revPBE gives the (110) surface of rock-salt TiN (Fm-3m) (5.9 Å film) an E_surf of 2.66 J m⁻².
DFT (PBE) predicts that the (111) surface of Cu (Fm-3m) (6.3 Å film) has a vertical distance between the film's topmost and bottommost nuclei of 4.151 Å.
rev-vdW-DF2 gives ordered W0.5Mo0.5O3 (#31) an electron effective mass m* of 0.77 m_e.
r²SCAN+rVV10 predicts that WSSe (#8) (remark: doubtful) has an electron effective mass m* of 0.53 m_e.
In the lab, SbSI (Pnma) shows a density of 5.33 g/cm³ (308 K, X-ray) and a = 8.533, b = 4.104, c = 10.142 Å (powder, 300 K, synchrotron XRD, on the paper's own axes). PBE+D3(BJ) predicts that antimony sulfoiodide (#62) has a volumetric mass density of 5.395 g/cm^3, an average distance from each atom to its closest neighbor of 2.711 Å, an a-axis lattice constant of 8.433 Å, a lattice parameter b of 4.056 Å, a lattice constant c of 10.10 Å and a mean S–neighbor distance (3 nearest neighbors) of 2.626 Å.
HSEsol predicts that a two-dimensional (2D) nanosheet of TiAsI (#156) (1L) has a computed min. direct gap of 1.586 eV.
DFT (r2SCAN) gives a (10-10)-oriented surface of ordered Mg0.5Zn0.5O (#166) (4.3 Å slab) an electron affinity (EA) of 3.00 eV.
In experiments on CoSi2 (Fm-3m), the work function is 4.55 eV (polycrystal). DFT (PBEsol) predicts that a (111)-oriented surface of fluorite-type cobalt disilicide (12.4 Å slab) has an E_vac − E_F of 5.06 eV.
rSCAN gives Sb substituting for Te in PtTe (R-3m) (12.5% Sb) an average DOS within approximately ±0.4 eV of the Fermi level of 0.431 states/eV per atom.
DFT (PBE) predicts that a (110) thin film of Ca2SrPBi (approximately 9 Å thick, indexed in the ordered unit cell, with Sb on the outermost Bi sites) has a computed min. direct gap of 0.795 eV.
MACE-MPA-0 (machine-learned potential) gives MnFeCo2 (#44) a lowest optical phonon frequency at Γ (imaginary shown as negative) of 108.0 1/cm.
DFT (PBE) gives a (11-20)-oriented surface of θ-tantalum nitride (#187) (10.3 Å slab) an average distance from each atom to its closest neighbor of 2.172 Å, a vertical distance between the film's topmost and bottommost nuclei of 8.670 Å and a shortest interatomic distance d_min of 2.062 Å.
HSE06@PBE gives a (100)-oriented surface of HgZn2Se3 (#44) (4.1 Å slab) an ionization potential of 6.24 eV.
rev-vdW-DF2 gives Sn3PtSe8 (#12) an atomic volume of 25.2 A^3/atom.
PBE+D3 gives rock-salt cadmium oxide (remark: doubtful) an average DOS within approximately ±0.4 eV of the Fermi level of 0.049 states/eV per atom.
SCAN gives TaMo4 (#166) an average DOS within approximately ±0.2 eV of the Fermi level of 0.450 states/eV per atom.
Experiment gives SnO2 (P42/mnm) an electron affinity of 4.5 eV. DFT (PBEsol) predicts that the (001) surface of rutile SnO2 (P42/mnm) (4.8 Å film) has an electron affinity (EA) of 5.76 eV.
DFT (PBE) predicts that a (100)-oriented surface of HgIn2 (#139) (5.1 Å slab) has an average DOS within approximately ±0.2 eV of the Fermi level of 0.398 states/eV per atom.
DFT (r2SCAN) predicts that a (11-20)-oriented surface of NaLaOSe (#160) (4.0 Å slab) has an electron affinity (EA) of 1.92 eV.
rSCAN gives In2Sb2Se3Te3 (#44) (remark: doubtful: it includes the strain energy of another functional's geometry) a formation energy per atom of -0.18 eV/atom.
PBE+D3(BJ) predicts that Ge5SiAsP5 (#8) has a harmonic average of the effective mass of holes over crystal directions of 0.272 m_e, a shear modulus (VRH average) of 35.48 GPa, a VRH Young's modulus of 83.35 GPa and a ν_VRH of 0.174.
DFT (LDA) predicts that a (11-20)-oriented surface of La2GaAlO6 (#148) (5.4 Å slab) has an ionization potential of 6.19 eV.
HSE06@PBE gives a two-dimensional (2D) nanosheet of PbSn3O4 (#25) (1L) (remark: doubtful) an ionization potential of 5.93 eV.
hybrid DFT (HSE06) gives a neutral S vacancy in a sheet of Ga2SeS (32-atom cell) (remark: doubtful) an ionization potential of 6.00 eV.
DFT (PBEsol) predicts that a neutral Ge vacancy in GeSi2C2Sn (I-4m2) (54-atom cell) has an average displacement of first-nearest-neighbor atoms away from the defect site of -0.248 Å and a maximum host-atom displacement of 0.426 Å.
DFT (r2SCAN) gives an Al_Si center (site 1 of 4) in ordered Hf0.25Ti0.75Si (#6) (25% Al-doped) an a-axis lattice constant of 5.127 Å, a lattice parameter b of 3.687 Å, a lattice constant c of 6.705 Å, a mean distance between the dopant and its 9 nearest neighbours of 2.659 Å and a lattice volume change on a per-atom basis of 3.296 %.
When undoped SiC (2H, P63mc) is measured, the band gap is 3.3 eV (indirect). LAK gives an In_Si center in 2H-silicon carbide (1 out of 18) (remark: doubtful: the moment doesn't fit the electron count, so bands are partly filled on this k-mesh) a computed largest spacing between adjacent energy levels near the Fermi level of 2.876 eV and a computed energy separation between the highest filled and lowest empty states of 0.000 eV.
hybrid DFT (HSE06) predicts that Mg2ZnO3 (P-3m1) has a computed largest spacing between adjacent energy levels near the Fermi level of 4.063 eV and a computed energy separation between the highest filled and lowest empty states of 4.063 eV.
PET-OMat-S (machine-learned potential) gives a (0001)-oriented surface of β-tin nitride (#176) (3.4 Å slab) an E_surf of 0.79 J m⁻².
DFT (PBE) gives a (10-10)-oriented surface of PtPdSi (#189) (11.2 Å slab) an E_surf of 1.52 J m⁻².
PET-MAD-S 1.6 (machine-learned potential) predicts that a (11-20)-oriented surface of ordered HgSe0.5Te0.5 (#156) (4.5 Å slab) has an E_surf of 0.14 J m⁻².
DFT (PBEsol) gives a S_N center in Sc3NTe3 (#189) (1 out of 4) a substitutional energy of 0.56 eV.